DFT results

formula  symmetry  case  method  volume per atom [Å3/atom]  experiment
Rh  -  -  SCAN  13.8  volume 13.75 Å³/atom (diffraction)
Cu3AsS4  Pmn21  +1% biaxial strain in the (001) plane  PBE+D3(BJ)  18.3  unstrained Cu3AsS4 (Pmn21): volume 18.46 Å³/atom (diffraction)